Simulation summary

According to r2SCAN, Ti3NbC4 (Pm-3m) has an E_f of -0.92 eV/atom. At the r²SCAN+U level, tondiite Cu3Mg(OH)6Cl2 shows an E_f of -1.25 eV/atom. At the r2SCAN level, BaTi5O11 (P21/c) shows an E_f of -3.37 eV/atom. According to HSE06+D3, trigonal La2SeS2 (P-3m1) has an E_f of -2.44 eV/atom. According to r2SCAN, Zr2Ni2In (P4/mbm) has an E_f of -0.55 eV/atom. At the r2SCAN level, HfPtAu (P4/nmm) shows an E_f of -0.98 eV/atom. At the r2SCAN level, monoclinic KBaBO3 (C2/m) shows an E_f of -2.69 eV/atom. At the r²SCAN+rVV10 level, AlSiSe3 (P-31m) shows an E_f of -0.72 eV/atom. According to r2SCAN, Ba(N3)Cl (P21/m) has an E_f of -1.08 eV/atom. According to HSE06, YAlGeO5 (Pbam) has an E_f of -2.87 eV/atom. According to r2SCAN, sillenite-type Bi12GaO20 has an E_f of -1.31 eV/atom. In the lab, Pd2In3 (P-3m1) shows a formation enthalpy of -276.2 kJ/mol (powder, 320 K, liquid-tin solution calorimetry). At the r2SCAN level, Pd2In3 (P-3m1) shows an E_f of -0.56 eV/atom. At the r²SCAN+rVV10 level, PrCuIn (P-62m) shows an E_f of -0.46 eV/atom. At the r2SCAN level, orthorhombic AcMg2Cu (Cmcm) shows an E_f of -0.14 eV/atom. At the r²SCANh level, rhombohedral LuZnGaO4 (R3m) shows an E_f of -2.61 eV/atom. According to r²SCAN+rVV10, MgCdS2 (Pmn21) has an E_f of -1.21 eV/atom. At the r2SCAN level, orthorhombic Ti5B6 (Cmmm) shows an E_f of -0.95 eV/atom. According to r²SCAN+rVV10, tetragonal Y5AlTe4 (I4/m) has an E_f of -1.37 eV/atom. According to r²SCANh, NaCaBe2(BO3)2F (Cc) has an E_f of -2.97 eV/atom. According to r²SCAN+U, orthorhombic SrNiF4 (Cmc21) has an E_f of -3.27 eV/atom. At the r2SCAN level, orthorhombic HfZr2O (Pnna) shows an E_f of -1.48 eV/atom. Experiment gives ThN (Fm-3m) a formation enthalpy of -90.6 kcal/mol (298 K, derived using literature Th3N4 formation enthalpy and assumed heat capacity change, N2 equilibrium pressure). According to r2SCAN, rock-salt ThN (Fm-3m) has an E_f of -1.73 eV/atom. At the r2SCAN level, tetragonal DyFe2Si2 (I4/mmm) shows an E_f of -0.59 eV/atom. Measurements on Ca3WO6 (P21/c) find a formation enthalpy of -2933 kJ/mol (298 K). According to r2SCAN, Ca3WO6 (P21/c) has an E_f of -3.06 eV/atom. At the r²SCANh level, triclinic Bi24B2O39 (P1) shows an E_f of -1.32 eV/atom. According to r²SCAN+rVV10, tetragonal ZnBeGe2N4 (I-4) has an E_f of -0.57 eV/atom. According to r2SCAN, trigonal Sc2MoO6 (P321) has an E_f of -3.07 eV/atom. At the r²SCAN+rVV10 level, Zr2Se2S (C2/m) shows an E_f of -1.69 eV/atom. According to r2SCAN, rhombohedral FeNi6 (R-3) has an E_f of -0.05 eV/atom. According to r2SCAN, orthorhombic Ti3TlN (Cmcm) has an E_f of -0.90 eV/atom. According to r2SCAN, orthorhombic Ho3Pd2Ga9 (Immm) has an E_f of -0.70 eV/atom. According to r²SCAN+U, tetragonal Cs3Ni2F7 (I4/mmm) has an E_f of -2.66 eV/atom.